Fe5B2Si (I4/mcm) (P = 3 GPa) was studied in r2SCAN, where its calculated band gap equals 0.00 eV. In the lab, Fe5B2Si (I4/mcm) at ambient pressure shows a band gap of 0 eV (metallic, no gap). AuBiOS (Cmme) was studied in LDA, where its calculated band gap equals 0.00 eV. Within LDA, NiAs-type aluminum phosphide (P63/mmc) is found to have an average DOS within approximately ±0.2 eV of the Fermi level of 0.170 states/eV per atom and an avg. Fermi velocity v_F of 6.167 10⁵ m/s. Within r²SCAN+D3(BJ), Sn4S4SeTe3 (P3m1) (biaxial ε_∥ = +1%, (0001) plane) is found to have an a of 3.877 angstrom, a c of 25.02 angstrom, a D_calc of 5.428 g/cc, a mean nearest-neighbor separation of 2.719 angstrom, a shortest Sn nearest-neighbour distance of 2.628 angstrom and a longest Sn–X distance (X = first-shell neighbor) of 2.894 angstrom. CaCrRh2 (P4/mmm) was studied in r2SCAN, where its magnetization M equals 0.68 μB per atom. C11H8BrN3O (P-1) (P = 4 GPa) was studied in LDA, where its orientationally averaged effective hole mass (harmonic average) equals 1.665 m_0. Within r2SCAN, V10SrO15 (Cmce) (ε_[010] = +3%, uniaxial) is found to have an average volume per atom of 10.5 A^3/atom. Experiment gives unstrained V10SrO15 (Cmce) a volume of 10.29 Å³/atom (diffraction). C3Ge12Si (R3m) was studied in r2SCAN, where its average volume per atom equals 18.4 A^3/atom. TaAl6 (C2/m) was studied in EAM (force field), where its compression modulus equals 74 GPa. Within SCAN+rVV10, SnTeSe (Pmn21) is found to have a ΔH_f of -0.11 eV/atom. Within rVV10, Zr5SSe9 (P3m1) is found to have an average volume per atom of 25.7 A^3/atom. Within rev-vdW-DF2, CO2 (carbon dioxide) (Pnma) (P = 4 GPa) (remark: without LO-TO splitting) is found to have a maximum zone-center phonon frequency (no LO-TO splitting) of 2350 cm^-1. Measurements on CO2 (alpha-CO2 (cubic), Pa-3) find a highest zone-centre phonon of 2344 cm⁻¹ (film, 65 K, infrared transmission spectroscopy). Pb4SSeTe2 (I4/mmm) was studied in PBEsol, where its average volume per atom equals 30.4 A^3/atom. Within PET-OMAD-S (machine-learned potential), BiScS3 (R3c) is found to have a lowest zone-center optical phonon frequency (negative if imaginary) of 57.25 cm^-1. GeSi3 (P3m1) was studied in MN12-SX, where its calculated band gap equals 0.76 eV. Within r2SCAN, GaAlCo6Si4 (P6/mmm) is found to have a compression modulus of 187 GPa. Within r2SCAN, NiPtCo2Si2 (P-4m2) is found to have an average DOS within approximately ±0.2 eV of the Fermi level of 0.532 states/eV per atom. CaB2S4 (Cccm) was studied in MS-PBEl, where its average volume per atom equals 18.7 A^3/atom. NdS3 (Cmcm) was studied in BEEF-vdW, where its average volume per atom equals 22.0 A^3/atom. Within r2SCAN, Cd5Se4Te (R3m) is found to have a D_calc of 5.545 g/cc, a mean nearest-neighbor separation of 2.672 angstrom, an a of 4.400 angstrom, a c of 53.88 angstrom and an average distance from the Cd site to its 4 nearest neighbors of 2.696 angstrom. IrHf2Si2 (C2/m) (P = 6 GPa) was studied in r2SCAN, where its a equals 9.933 angstrom, its cell parameter along the b axis equals 3.925 angstrom, its c equals 9.289 angstrom, its D_calc equals 12.63 g/cc, its mean nearest-neighbor separation equals 2.492 angstrom and its shortest Hf nearest-neighbour distance equals 2.655 angstrom. Within r²SCAN+D3(BJ), C4H5N3O5 (P-1) (-3.6% biaxial strain in the (001) plane) is found to have an a of 5.950 angstrom, a cell parameter along the b axis of 6.594 angstrom, a c of 8.580 angstrom, a D_calc of 1.865 g/cc, a mean nearest-neighbor separation of 1.138 angstrom and a shortest N nearest-neighbour distance of 1.033 angstrom. As measured, C4H5N3O5 (P-1) has a = 6.302, b = 6.923, c = 8.233 Å (single crystal, 170 K, single-crystal X-ray diffraction, on the paper's own axes). BiInBa6Sb (P-6) was studied in SevenNet-0 (machine-learned potential), where its compression modulus equals 20 GPa. Pt2SnS2Se4 (P3m1) ([0001] axis strained by +1.5%, remaining dimensions unchanged) was studied in HSE06+D3(BJ), where its average DOS within approximately ±0.2 eV of the Fermi level equals 0.046 states/eV per atom, its E_strained − E_unstrained equals 0.516 meV atom⁻¹ and its applied uniaxial stress (σ > 0 for tension) equals 0.576 GPa.